DFT results

| compound | symmetry | system | functional | remark | result | measured |
|---|---|---|---|---|---|---|
| WSeTe | Pmmn | neutral Te vacancy, 24-atom cell, from the pure elements | rVV10 | - | formation energy 2.59 eV | - |
| InCrO₃(101̄1) surface | R3̄ | thickness t = 8.6 Å | HISS | - | VBM depth below vacuum 6.13 eV | - |
| ordered Mg₁.₅Cd₀.₅Cu₃Ga | P3m1 | - | r2SCAN | - | N(E) within ~0.4 eV of E_F 0.225 states/eV per atom; Mg₂Cu₃Ga–Cd₂Cu₃Ga mixing energy (P63/mmc endmembers as reference) -7.184 meV atom⁻¹ | - |
| Bi2OS2 | P4/nmm | - | DD-RSH-CAM | - | calculated largest spacing between adjacent energy levels near the Fermi level 1.382 eV; calculated gap between the highest occupied and lowest unoccupied levels 1.382 eV | optical gap 0.99 eV (from a Tauc plot that assumes a direct transition, at an unstated temperature, by diffuse reflectance, on a powder) |
| Cs₂CaMnF₆ | Fm3̄m | oxygen substituting for fluorine, site fraction 1/18 | vdW-DF2 | - | total spin moment m_s of the cell 14 Bohr magnetons; maximum site-projected spin moment 4.550 Bohr magnetons | - |
| ZrCrB(001) surface | P4/nmm | thickness t = 20.1 Å | rev-vdW-DF2 | - | N(E) within ~0.2 eV of E_F 0.626 states/eV per atom | - |
| Ta6W5Mo | Immm | - | PET-OMAD-S (machine-learned potential) | without LO-TO splitting | highest phonon wavenumber at q = 0 (without LO–TO splitting) 217 cm^-1 | - |
| UCuGa | P63/mmc | - | r2SCAN | - | magnetization M 0.93 μ_B/atom | - |
| Mg₃CdZn₃O₇ | Cm | neutral oxygen vacancy (site 4 of 7), cell size N_atoms = 28 | GW (G₀W₀@PBEsol) | - | calculated largest spacing between adjacent energy levels near the Fermi level 2.717 eV; calculated gap between the highest occupied and lowest unoccupied levels 2.717 eV | - |
| Al₇P₂As₅ | Imm2 | neutral arsenic vacancy (site 3 of 3), cell size N_atoms = 28 | r²SCAN+D4 | - | calculated largest spacing between adjacent energy levels near the Fermi level 0.566 eV; calculated gap between the highest occupied and lowest unoccupied levels 0.127 eV | - |
| AgNCO | R3̄ | cobalt substituting for silver, site fraction 1/6 | DSH | - | calculated largest spacing between adjacent energy levels near the Fermi level 3.433 eV; calculated gap between the highest occupied and lowest unoccupied levels 3.433 eV; total spin moment m_s of the cell 2 Bohr magnetons; maximum site-projected spin moment 2.234 Bohr magnetons | - |
| ordered GaP₀.₂₅As₀.₆₂₅Sb₀.₁₂₅ | Pm | silicon substituting for gallium (site 5 of 8), site fraction 1/16 | LDA | doubtful: it includes the strain energy of another functional's geometry | substitutional energy 1.13 eV | - |
| LaPtGe₂ | Cmcm | - | PET-OMat-S (machine-learned potential) | - | formation enthalpy -0.95 eV per atom | - |
| HfTaS₂Se₂ | Cm | bismuth substituting for selenium (next to 3 Ta), site fraction 1/12 | r2SCAN | doubtful: it includes the strain energy of another functional's geometry | substitutional energy 2.19 eV | - |
| perovskite BaSnO₃ | - | copper substituting for tin, site fraction 1/7 | r2SCAN | - | lattice parameter a 4.111 Å; mean distance between the dopant and its 6 nearest neighbours 2.023 Å; atomic volume change ΔΩ/Ω_0 -1.427 % | - |
| ScZrRu₂ | Fm3̄m | neutral ruthenium vacancy, cell size N_atoms = 32 | r2SCAN | - | average outward displacement of the defect's nearest neighbors -0.016 Å; maximum host-atom displacement Δr_max 0.026 Å | - |